compound; symmetry; system; functional; remark; total magnetic moment per atom [μB per atom]; experiment
ordered W0.25Mo0.75Co; P-6m2; -; LDA; -; 0.18; -
RuS3Sr; Imma; -; r²SCAN; -; 0.40; -
F7KMn3; Imma; -; r²SCAN; -; 0.00; -
VPtS4; P2/m; on the lattice of TaPtS4; r²SCAN; -; 0.17; -
B4CoFeNi2; Pmm2; Pmm2 order with 20% unlike pairs; LDA; -; 0.17; -
Ca3FeN3; P6_3/m; -0.5% biaxial strain in the (0001) plane; GGA-PBEsol; -; 0.00; -
Co5Ni4Pd; P3m1; -; r2SCAN+rVV10; -; 1.24; -
HfReS2Se2; P-6m2; on the lattice of MoReS2Se2; GGA-PBE; -; 0.04; -
CoO7RuSr3; I4mm; -; PBE+U; -; 0.00; -
Sr2IrCoO6; I4/m; -; LDA; -; 0.58; -
O6Pb2TaTi; P4/mmm; -; GGA-PBEsol; -; 0.06; -
NaFeO2; C2/m; -; TPSS; -; 0.00; NaFeO2 (R-3m): saturation moment per atom 1.25 μB (in a saturating field, pulsed-field magnetization to 25 T)
Au4CeSi2; Cmmm; +3% biaxial strain in the (100) plane; LDA (VWN); -; 0.11; -
Gd2CdP2; Cmc21; -; PBE+U; -; 0.00; -
EuSeSrTe; R3m; -; GGA-PBE; -; 1.75; -
NiZnMn4O8; C2/m; -; r²SCAN; -; 0.14; -
MnFe2Co4Ni5; Pmmm; at 8 GPa; r2SCAN+rVV10; -; 1.59; -
BaFe2HfO6; R32; -; GGA-PBEsol; -; 0.61; -
NaO6Si2Ti; C2/c; -; GGA-PBEsol; -; 0.10; -
Sr5Cr2V3O14; P1; -; r²SCAN; -; 0.38; -
CdMnSeTe; R3m; spins ferromagnetic; GGA-PBE; -; 1.25; -
S5SeSn2V; P3m1; -; HSEsol; doubtful: the cells may be in different spin or electronic states, so their differences needn't come from the stated change; 0.12; -
In2MnFeO6; P-6m2; +3.38% shear strain between [0001] and [1-100]; GGA-PBE; -; 0.86; -
Co5CuO8; F-43m; -; GGA-PBE; -; 0.27; -
CMnNi2W3; Fd-3m; -; GGA-PBE; -; 0.28; -
MoS4V; P-6m2; +2% uniaxial strain along [1-100]; LDA; -; 0.02; -
CrGaO3; R32; +2.25% biaxial strain in the (0001) plane; PBE+U; -; 0.00; -
Fe12Gd2Si7; P-6; -; PBE+U; -; 0.15; -
MgMn2O4; Cmc21; -; GGA-PBE; -; 0.00; MgMn2O4 (phase not stated): saturation moment per atom 0.029 μB (4.2 K, approximate)
CdMnS2; Cm; -; GGA-PBEsol; -; 1.25; -
MnTe; Fm-3m; -; LDA; -; 1.98; -
CrMn3NaO8; P-1; -; r²SCAN; -; 0.00; -